Crystal & Space group & Case & Method & Remark & Result & experiment \\
\hline
Tl2O & R-3m & - & PBE+D3 & - & unit cell dimension a 3.568 angstrom; unit-cell edge length c 37.841 angstrom & a = 3.516, c = 37.67 Å (trigonal) \\
SiS2-type beryllium dichloride & - & - & r2SCAN0 & - & unit cell dimension a 5.414 angstrom; cell parameter along the b axis 10.083 angstrom; unit-cell edge length c 5.215 angstrom & a = 5.285, b = 9.807, c = 5.227 Å (diffraction, on the paper's own axes) \\
beta-beryllium diiodide & - & - & revPBE+D3 & - & atomic volume 31 Å^3/atom & volume = 33.01 Å³/atom (diffraction) \\
W5Si3-type Cr$_{5}$Si$_{3}$ & - & - & r²SCAN & - & unit cell dimension a 9.172 angstrom; unit-cell edge length c 4.637 angstrom & a = 9.17, c = 4.636 Å (tetragonal, X-ray diffraction) \\
TbB$_{4}$ (terbium tetraboride) & P4/mbm, No. 127 & - & revPBE & - & unit cell dimension a 7.152 angstrom; unit-cell edge length c 4.054 angstrom & a = 7.119, c = 4.029 Å (295 K, synchrotron powder XRD) \\
IrEuGe$_{3}$ & I4mm, No. 107 & - & PBE+D3 & - & m$_{spin}$(Eu) 6.68 μB & - \\
AuTeI & P2$_{1}$/c, No. 14 & - & r2SCAN+rVV10 & - & atomic volume 33 Å^3/atom & volume = 32.36 Å³/atom (diffraction) \\
Ca(OH)2 & P-3m1 & - & revPBE+D3 & - & shear modulus of a randomly oriented polycrystal 25.4 GPa; polycrystalline Young's modulus E 63.2 GPa; ν (polycrystalline) 0.241; C11 104 GPa; C12 31.8 GPa; C13 15.2 GPa & shear modulus = 20.9 GPa (single crystal, Brillouin scattering), Young's modulus = 38 GPa, Poisson's ratio = 0.225 (portlandite, polycrystal average from single-crystal elastic constants, Brillouin spectroscopy), C11 = 102.8 GPa (single crystal, Brillouin scattering), C12 = 32.1 GPa (single crystal, Brillouin scattering), C13 = 8.4 GPa (portlandite, single crystal, Brillouin spectroscopy) \\
scheelite-type SrMoO4 & I41/a & - & HSE06+D3 & - & highest zone-centre mode frequency (LO/TO splitting included) 952 1/cm & - \\
GaSb (gallium(III) antimonide) & - & - & r2SCAN+D3 & - & longitudinal acoustic velocity (v$_{L}$) 4.29 km s⁻¹; transverse elastic wave velocity 2.51 km s⁻¹; Debye characteristic temperature 270 K & longitudinal speed of sound = 4.26 km/s (298 K), transverse speed of sound = 2.52 km/s, Debye temperature = 265 K (bulk value) \\
W5B21 & P63/m & - & vdW-DF2 & - & shear modulus of a randomly oriented polycrystal 223 GPa; polycrystalline Young's modulus E 519 GPa; ν (polycrystalline) 0.165 & - \\
Mn$_{2}$Ti & P6$_{3}$/mmc, No. 194 & - & r2SCAN+D3 & - & unit cell dimension a 4.941 angstrom; unit-cell edge length c 7.847 angstrom & a = 4.826, c = 7.924 Å (MgZn2 type (C14)) \\
zircon-type gadolinium orthovanadate & - & - & HSE & - & m$_{spin}$(Gd) 6.89 μB & - \\
ottemannite ditin trisulfide & - & - & r²SCAN & - & unit cell dimension a 9.175 angstrom; cell parameter along the b axis 3.762 angstrom; unit-cell edge length c 14.406 angstrom & a = 8.878, b = 3.751, c = 14.02 Å (diffraction, on the paper's own axes) \\
YbCl$_{2}$ (ytterbium dichloride) & Pbca, No. 61 & - & PBE0 & - & E$_{form}$ -2.5 eV per atom & formation enthalpy = -772 kJ/mol (orthorhombic) \\
Bi$_{12}$GeO$_{20}$ & I23, No. 197 & on the r2SCAN structure & HSE & on the structure from r²SCAN, of the electrons alone, at long wavelengths & refractive index n 2.32; refractive index anisotropy (Δn) 0.000 & refractive index = 2.54 (single crystal, at 660 nm) \\
NbN & Fm-3m & - & PET-OMATPES (a learned potential that was trained on r2SCAN), at its own relaxed structure and not DFT's & - & atomic volume 11 Å^3/atom & volume = 10.52 Å³/atom (diffraction) \\
antifluorite sodium monosulfide & - & - & r²SCAN & - & unit cell dimension a 6.526 angstrom & a = 6.539 Å (antifluorite) \\
PdErSb & F-43m, No. 216 & - & vdW-DF2 & - & unit cell dimension a 6.753 angstrom & a = 6.472 Å (single crystal, single-crystal X-ray diffraction) \\
ScSI & Pmmn, No. 59 & - & PBE+D3 & - & unit cell dimension a 3.867 angstrom; cell parameter along the b axis 5.056 angstrom; unit-cell edge length c 8.772 angstrom & - \\
Ag$_{3}$VO$_{4}$ (silver orthovanadate) & C2/c, No. 15 & - & GGA-PBE & - & unit cell dimension a 10.482 angstrom; cell parameter along the b axis 5.132 angstrom; unit-cell edge length c 10.195 angstrom; angle β between lattice vectors a and c 116.38 degrees & a = 10.188, b = 4.975, c = 10.201 Å (single crystal, 153 K, single-crystal X-ray diffraction, on the paper's own axes) \\
ErFeO3 & Pnma & - & r2SCAN+rVV10 & - & atomic volume 11 Å^3/atom & volume = 11.15 Å³/atom (diffraction) \\
chalcopyrite copper gallium ditelluride & - & - & r²SCAN & - & unit cell dimension a 6.030 angstrom; unit-cell edge length c 12.014 angstrom & a = 6.016, c = 11.927 Å (chalcopyrite) \\
ZnSm$_{2}$BaO$_{5}$ & Pnma, No. 62 & - & HSE & 4f levels left out & theoretical band-gap energy 4.6 eV & - \\
alpha-zirconium & - & - & OFR2 & - & longitudinal acoustic velocity (v$_{L}$) 4.82 km s⁻¹; transverse elastic wave velocity 2.51 km s⁻¹; Debye characteristic temperature 292 K & longitudinal speed of sound = 4.698 km/s (polycrystal, ultrasonic interferometry), transverse speed of sound = 2250 m/s, or 2.25 km/s (hexagonal, 298 K), Debye temperature = 290 K (hexagonal) \\
YAu2 & I4/mmm & - & r2SCAN+D3 & - & atomic volume 20 Å^3/atom & - \\
FeI2 & P-3m1 & - & GGA-PBEsol & - & unit cell dimension a 3.902 angstrom; unit-cell edge length c 6.702 angstrom & a = 4.04, c = 6.74 Å (CdI2 type) \\
Zn$_{2}$CaP$_{2}$ & P-3m1, No. 164 & - & r2SCAN-L & - & unit cell dimension a 4.012 angstrom; unit-cell edge length c 6.789 angstrom & a = 4.038, c = 6.836 Å (diffraction) \\
downeyite (selenious anhydride) & - & - & r²SCAN & - & cohesive energy per atom 3.42 eV per atom & - \\
hexagonal tantalum disilicide & - & - & HSEsol & - & E$_{form}$ -0.6 eV per atom & formation enthalpy = -27.9 kcal/mol (298 K) \\
K₂ZnSn₂Se₆ & P4/ncc, no. 130 & structure relaxed with r2SCAN+rVV10 & HSE06 with spin-orbit coupling & - & theoretical band-gap energy 2.4 eV & K2ZnSn2Se6 (tetragonal): band gap = 1.71 eV \\
Fe7C3 & Pnma & - & rev-vdW-DF2 & - & unit cell dimension a 4.490 angstrom; cell parameter along the b axis 6.810 angstrom; unit-cell edge length c 11.651 angstrom & a = 4.537, b = 6.892, c = 11.913 Å (diffraction, on the paper's own axes) \\